Calculated properties

- 2H-cadmium(II) iodide: DFT-HSE06 calculated band gap Eg 3.25 eV [expt.: band gap 3.48 eV (an indirect gap, at 77 K, by optical absorption, on a single crystal)]
- LiLa₂VO₆ (space group #148): DFT-HSE06 calculated band gap Eg 3.17 eV
- rhombohedral LaOF (space group R-3m): DFT-HSE06 calculated band gap Eg 5.85 eV
- Pt₂Pb₃ (space group #194): DFT-r2SCAN calculated band gap Eg 0.00 eV
- CaAs₂O₆ (space group #162): DFT-HSE06 calculated band gap Eg 5.71 eV
- Na2HfS3 (space group C2/m): DFT-HSE06 calculated band gap Eg 3.02 eV
- ZnO (zinc(II) oxide) (space group #129): DFT-HSE06 calculated band gap Eg 2.28 eV [expt.: ZnO (phase not stated): band gap 3.4 eV (intrinsic, undoped)]
- SrSnS2 (space group P21/c): DFT-HSE06 calculated band gap Eg 1.85 eV
- FeAsO₄ (ferric arsenate) (space group #2): r2SCAN+U calculated band gap Eg 2.94 eV
- MgBeSi (space group #129): DFT-r2SCAN calculated band gap Eg 0.00 eV
- Ti₄Ta₂Ga₂C₅ (space group #164): DFT-r2SCAN calculated band gap Eg 0.00 eV
- Sr₄Zn₃F₁₄ (space group #189): DFT-r2SCAN calculated band gap Eg 5.65 eV
- Dy₂Ni₂Al (space group #71): DFT-r2SCAN (remark: 4f levels left out) calculated band gap Eg 0.00 eV
- defect chalcopyrite mercury indium selenide: HSE06+D3 calculated band gap Eg 1.47 eV [expt.: band gap 1.45 eV]
- TcO₃F (pertechnetyl fluoride) (space group #4): DFT-HSE06 calculated band gap Eg 3.42 eV
- Ba₂Ca(O₂)₃ (space group #14): DFT-HSE06 calculated band gap Eg 3.85 eV
- CoNbO₄ (space group #12): DFT-HSE06 calculated band gap Eg 3.37 eV
- YAgS₂ (space group #109): r2SCAN+rVV10 calculated band gap Eg 1.28 eV
- CaNbN₂ (space group #166): DFT-r2SCAN calculated band gap Eg 0.00 eV
- TlLaOF2 (space group P4/nmm): DFT-HSE06 calculated band gap Eg 3.52 eV
- β-hafnium nitride bromide: DFT-HSE06 calculated band gap Eg 2.82 eV
- CsH (space group Pm-3m): DFT-HSE06 calculated band gap Eg 3.65 eV [expt.: CsH (Fm-3m): band gap 4.4 eV (at zero pressure)]
- anti-CdCl2-type Cs2O (space group R-3m): DFT-HSE06 calculated band gap Eg 2.27 eV [expt.: band gap 2.0 eV (n-type)]
- Tl2TeI4 (space group I4/mmm): DFT-HSE06 calculated band gap Eg 1.81 eV
- ErPS (space group #62): DFT-HSE06 (remark: 4f levels left out) calculated band gap Eg 0.66 eV
- HgAs2O3 (space group P6/mmm): DFT-HSE06 calculated band gap Eg 1.58 eV
- β-lithium nitride, nonmagnetic calculation: r2SCAN+rVV10 calculated band gap Eg 1.76 eV [expt.: Li3N (P6/mmm): band gap 2.2 eV (300 K)]
- NaTlCdF₆ (space group #107): DFT-HSE06 calculated band gap Eg 2.25 eV
- Li2O (space group Fm-3m): DFT-HSE06 calculated band gap Eg 6.65 eV [expt.: band gap 8.0 eV]
- Na₂Zr₄Au₃ (space group #139): r2SCAN+rVV10 calculated band gap Eg 0.00 eV
- ordered BeTe₀.₂₅Se₀.₇₅ (space group #160): DD-r2SCANH with spin-orbit coupling calculated band gap Eg 2.75 eV
- CuAlSiSe₄ (space group #16): HSE06+D3 calculated band gap Eg 1.99 eV